{"compound": "ordered In0.125Ga0.875Se0.875S0.125", "space_group": "P3m1, #156", "method": "revPBE+D3(BJ)", "hole mass (harmonic mean over directions) [m_e]": 0.244}
{"compound": "PbGe9", "space_group": "C2", "method": "GGA-PBEsol", "calculated band gap [eV]": 0.00}
{"compound": "La2Ni2I", "space_group": "P-6m2, #187", "system": "ε_biax = -1.5% in the (11-20) plane", "method": "GGA-PBE", "density of states within about 0.2 eV of the Fermi level [states/eV per atom]": 0.970, "energy relative to the unstrained cell [meV/atom]": 2.603, "mean in-plane stress, positive in tension [GPa]": -1.025}
{"compound": "YScInN3", "space_group": "P3m1", "system": "-3% uniaxial strain along [0001], other dimensions held", "method": "LDA", "hole mass (harmonic mean over directions) [m_e]": 0.589}
{"compound": "MnFeGaAs", "space_group": "P21, #4", "system": "ε_biax = +1.5% in the (010) plane", "method": "GGA-PBE", "density of states within about 0.2 eV of the Fermi level [states/eV per atom]": 0.629, "spin polarisation near the Fermi level [%]": -57.90, "largest spin moment on one atom [μB]": 1.931}
{"compound": "NaCl-type potassium bromide", "expt.": "volume = 35.69 Å³/atom (diffraction)", "method": "GGA-PBEsol", "volume [Å³ per atom]": 35.2}
{"compound": "W2CrAlN2", "space_group": "P4mm, #99", "system": "ε_biax = -1.5% in the (001) plane", "method": "SevenNet-0 (machine-learned potential)", "remark": "doubtful: it relaxed to a cell whose proportions differ from the given one's by over 8%", "energy relative to the unstrained cell [meV/atom]": 8.005, "mean in-plane stress, positive in tension [GPa]": -7.468}
{"compound": "Ga3Sc2InN6", "space_group": "P3m1, #156", "method": "GGA-PBE", "electron effective mass [electron masses]": 0.27}
{"compound": "Al3RhN", "space_group": "Pm-3m, #221", "method": "LDA", "Poisson's ratio (Hill average)": 0.362, "longitudinal speed of sound in a polycrystal [km/s]": 6.872, "transverse speed of sound in a polycrystal [km/s]": 3.194, "elastic Debye temperature [K]": 470.1}
{"compound": "MgCNi3", "space_group": "Pm-3m", "system": "-1.6% biaxial strain in the (001) plane", "method": "GGA-PBE", "density of states within about 0.2 eV of the Fermi level [states/eV per atom]": 0.850}
{"compound": "In6Se5S", "system": "two-dimensional (2D) nanosheet, under an in-plane biaxial strain of +1%", "method": "r²SCAN", "electron affinity [eV]": 4.39}
{"compound": "CsRbSnCl6", "space_group": "F-43m", "method": "GGA-PBE", "lowest optical phonon at the zone centre (negative if imaginary) [cm⁻¹]": 25.05, "mean electronic relative permittivity": 2.713, "long-wavelength refractive index (mean over directions)": 1.647, "birefringence (extraordinary less ordinary index)": 0.000}
{"compound": "tetragonal strontium titanate", "space_group": "I4/mcm, #140", "system": "ε_biax = -2% in the (001) plane", "expt.": "unstrained SrTiO3 (perovskite, I4/mcm): band gap = 3.22 eV (single crystal, 8 K, photoluminescence)", "method": "PBE0", "calculated band gap [eV]": 4.23}
{"compound": "CsCl-type TiFe", "expt.": "volume = 13.18 Å³/atom (diffraction)", "method": "GGA-PBE", "volume [Å³ per atom]": 12.9}
{"compound": "Pb2ZnBr6", "space_group": "I4/mmm, #139", "method": "rVV10", "volume [Å³ per atom]": 29.3}
{"compound": "Nb3VO8", "space_group": "Cmmm", "method": "HSE", "remark": "not the ground state", "magnetic moment [μB per atom]": 0.33}
{"compound": "AgCu2Sb", "space_group": "P3m1, #156", "system": "+1.5% [11-20] uniaxial strain", "method": "GGA-PBE", "volume [Å³ per atom]": 17.6}
{"compound": "R8 tin", "expt.": "Sn (I41/amd): Vickers hardness = 7 kgf/mm² (microhardness), longitudinal speed of sound = 3.32 km/s (298 K), transverse speed of sound = 1600 m/s (polycrystal); Sn (phase not stated): Debye temperature = 200 K (low-temperature limit); Sn (tetragonal, I41/amd): Poisson's ratio = 0.33 (298 K)", "method": "PET-OMAD-S (machine-learned potential)", "elastic constant C44 [GPa]": 20.04, "Poisson's ratio (Hill average)": 0.284, "Vickers hardness (empirical estimate) [GPa]": 2.996, "longitudinal speed of sound in a polycrystal [km/s]": 3.194, "transverse speed of sound in a polycrystal [km/s]": 1.753, "elastic Debye temperature [K]": 186.2}
{"compound": "PdNiGeSi", "space_group": "Pmc21", "system": "+1% biaxial strain in the (001) plane", "method": "GGA-PBE", "volume [Å³ per atom]": 14.5}
{"compound": "ordered AlAs0.5Sb0.5", "space_group": "R3m, #160", "method": "PET-MAD-S 1.6 (machine-learned potential)", "formation energy [eV per atom]": -0.40}
{"compound": "TaNbN2", "space_group": "P-6m2", "system": "at 3 GPa", "method": "GGA-PBEsol", "density of states at the Fermi level [states/eV per atom]": 0.184, "mean Fermi velocity [10⁵ m/s]": 4.722}
{"compound": "γ-CuTi-type ZrAg", "system": "ε_biax = -1.5% in the (100) plane", "method": "PET-OMAD-S (machine-learned potential)", "energy relative to the unstrained cell [meV/atom]": 2.409, "mean in-plane stress, positive in tension [GPa]": -1.377}
{"compound": "Zr3N2O3", "space_group": "Cmcm, #63", "system": "+1% [001] uniaxial strain", "method": "GGA-PBEsol", "volume [Å³ per atom]": 14.2}
{"compound": "Ce2SnSiO8", "space_group": "I-4m2", "method": "GGA-PBE", "lowest optical phonon at the zone centre (negative if imaginary) [cm⁻¹]": 82.20}